Computed values

formula & space group & theory & remark & result & lab value \\
\hline
MnBi₂Na₂Te₅ & P2/m & r2SCAN & - & maximum local magnetic moment 4.18 μ_B; saturation magnetic polarisation Js 0.00 T; energy change from FM to the most stable non-FM ordering -174 meV per magnetic atom & - \\
ZrTiF6 & Fm-3m & r2SCAN & - & maximum local magnetic moment 1.28 μ_B; saturation magnetic polarisation Js 0.00 T; energy change from FM to the most stable non-FM ordering -5 meV per magnetic atom & - \\
CoLaK₈ & P3̄m1 & r2SCAN & - & maximum local magnetic moment 1.81 μ_B; saturation magnetic polarisation Js 0.03 T; absolute spin polarisation at the Fermi level 10 % & - \\
MnK₃O₃I & P6₃/m & r2SCAN & - & maximum local magnetic moment 2.42 μ_B; saturation magnetic polarisation Js 0.00 T; energy change from FM to the most stable non-FM ordering -156 meV per magnetic atom & - \\
FeCeO₃ & Pnma & r2SCAN & - & maximum local magnetic moment 3.65 μ_B; saturation magnetic polarisation Js 0.00 T & - \\
Be₈Ni₅Mn₃ & I4/mmm & r2SCAN+rVV10 & - & maximum local magnetic moment 2.94 μ_B; saturation magnetic polarisation Js 0.59 T; absolute spin polarisation at the Fermi level 38 %; energy change from FM to the most stable non-FM ordering 9 meV per magnetic atom & - \\
V2F5 & C2 & r2SCAN+U+rVV10 & the magnetic order is undecided & maximum local magnetic moment 1.95 μ_B; saturation magnetic polarisation Js 0.70 T; absolute spin polarisation at the Fermi level 100 %; energy change from FM to the most stable non-FM ordering 3 meV per magnetic atom & - \\
MnKGeO₄ & Pnma & r2SCAN+U+rVV10 & - & maximum local magnetic moment 3.31 μ_B; saturation magnetic polarisation Js 0.54 T; energy change from FM to the most stable non-FM ordering 2 meV per magnetic atom & - \\
RuNaTeO₆ & R3 & r2SCAN & - & maximum local magnetic moment 1.47 μ_B; saturation magnetic polarisation Js 0.00 T; energy change from FM to the most stable non-FM ordering -33.6 meV per magnetic atom & - \\
Fe₂BaO₄ & C2 & r2SCAN+U & - & maximum local magnetic moment 3.66 μ_B; saturation magnetic polarisation Js 0.00 T; energy change from FM to the most stable non-FM ordering -314 meV per magnetic atom & Fe2BaO4 (gamma, stuffed tridymite, orthorhombic Cmc2_1, Cmc21): ordered moment = 3.74 μB (for Fe, 300 K, neutron powder diffraction) \\
GaLa₂Ge₂ & Cmcm & r2SCAN & - & maximum local magnetic moment 0.18 μ_B; saturation magnetic polarisation Js 0.05 T; absolute spin polarisation at the Fermi level 1 %; energy change from FM to the most stable non-FM ordering 5 meV per magnetic atom & - \\
U₂Cs₅S₄ICl₈ & Immm & r2SCAN+rVV10 & the magnetic order is undecided & maximum local magnetic moment 1.88 μ_B; saturation magnetic polarisation Js 0.07 T; energy change from FM to the most stable non-FM ordering 0.0 meV per magnetic atom & - \\
Fe₃Co₃O₈ & Cm & r2SCAN & - & maximum local magnetic moment 3.79 μ_B; saturation magnetic polarisation Js 0.41 T; energy change from FM to the most stable non-FM ordering -206 meV per magnetic atom & - \\
double perovskite CoCa₂TeO₆ & - & r2SCAN+rVV10 & - & maximum local magnetic moment 2.54 μ_B; saturation magnetic polarisation Js 0.00 T; energy change from FM to the most stable non-FM ordering -17 meV per magnetic atom & ordered moment = 2.37 μB (for Co, at 2.2 K, by neutron diffraction, on a powder) \\
ScWO4 & Cm & r2SCAN+U & the magnetic order is undecided & maximum local magnetic moment 0.47 μ_B; saturation magnetic polarisation Js 0.17 T; energy change from FM to the most stable non-FM ordering 0.8 meV per magnetic atom & - \\
ScRbI₃ & Pnma & r2SCAN+rVV10 & the magnetic order is undecided & maximum local magnetic moment 0.74 μ_B; saturation magnetic polarisation Js 0.06 T; absolute spin polarisation at the Fermi level 100 %; energy change from FM to the most stable non-FM ordering 1.2 meV per magnetic atom & - \\
BiNiCe & F4̄3m & r2SCAN & the magnetic order is undecided & maximum local magnetic moment 0.93 μ_B; saturation magnetic polarisation Js 0.16 T; absolute spin polarisation at the Fermi level 63 %; energy change from FM to the most stable non-FM ordering 1 meV per magnetic atom & - \\
Sn₂FeF₇ & Cmcm & r2SCAN+U+rVV10 & - & maximum local magnetic moment 4.08 μ_B; saturation magnetic polarisation Js 0.00 T; energy change from FM to the most stable non-FM ordering -29 meV per magnetic atom & - \\
CoCa & P6₃/mmc & r2SCAN & - & maximum local magnetic moment 1.66 μ_B; saturation magnetic polarisation Js 0.00 T; absolute spin polarisation at the Fermi level 0.0 %; energy change from FM to the most stable non-FM ordering -91.1 meV per magnetic atom & - \\
Co₂Mn₃Si₃ & P6₃/mcm & r2SCAN & - & maximum local magnetic moment 3.18 μ_B; saturation magnetic polarisation Js 1.27 T; absolute spin polarisation at the Fermi level 14 %; energy change from FM to the most stable non-FM ordering 47 meV per magnetic atom & - \\
Mn3Co5NiGe3 & Imm2 & r2SCAN & - & maximum local magnetic moment 3.34 μ_B; saturation magnetic polarisation Js 1.33 T; absolute spin polarisation at the Fermi level 97 %; energy change from FM to the most stable non-FM ordering 105 meV per magnetic atom & - \\
Co₂Ag₃F₇ & C2/m & r2SCAN+U & - & maximum local magnetic moment 2.63 μ_B; saturation magnetic polarisation Js 0.00 T; energy change from FM to the most stable non-FM ordering -6 meV per magnetic atom & - \\
FeF₃ & P6₃/mmc & r2SCAN+U & - & maximum local magnetic moment 4.05 μ_B; saturation magnetic polarisation Js 0.00 T; energy change from FM to the most stable non-FM ordering -84.9 meV per magnetic atom & FeF3 (Fd-3m): ordered moment = 3.32 μB (for Fe, by neutron scattering); FeF3 (R-3c): saturation magnetisation = 0.004 T (300 K, weak net moment of antiferromagnet) \\
VBr₃ & P1̄ & r2SCAN+U & the magnetic order is undecided & maximum local magnetic moment 1.87 μ_B; saturation magnetic polarisation Js 0.20 T; energy change from FM to the most stable non-FM ordering 0.0 meV per magnetic atom & - \\